How well do first-principles methods describe CaGaO(BO3) (Ccc2)?

Volume: calculated: DFT (r2SCAN) 13.42 Å³/atom; hybrid DFT (HSE06) 13.52 Å³/atom | experiment: 13.38 Å³/atom (diffraction)